Sr3(BO3)P (P63/mmc): theory against experiment

Volume: calculated: r2SCAN+D4 18.93 Å³/atom; SevenNet-0 (machine-learned potential) 19.6 Å³/atom; LDA 18.14 Å³/atom; PET-MAD-S 1.6 (machine-learned potential) 19.06 Å³/atom; r²SCAN 19.1 Å³/atom; PBEsol 18.63 Å³/atom; MS-PBEl 19.72 Å³/atom; r2SCAN+rVV10 18.85 Å³/atom; r2SCAN+D3(BJ) 18.81 Å³/atom; PBEsol+D3(BJ) 18.09 Å³/atom; PBE 19.42 Å³/atom; MACE-MPA-0 (machine-learned potential) 19.08 Å³/atom | lab: 19.02 Å³/atom (diffraction)
Lattice constant a: calculated: PBEsol 5.232 Å; r²SCAN 5.262 Å | lab: 5.259 Å (diffraction)
Lattice constant c: calculated: PBEsol 12.58 Å; r²SCAN 12.74 Å | lab: 12.706 Å (diffraction)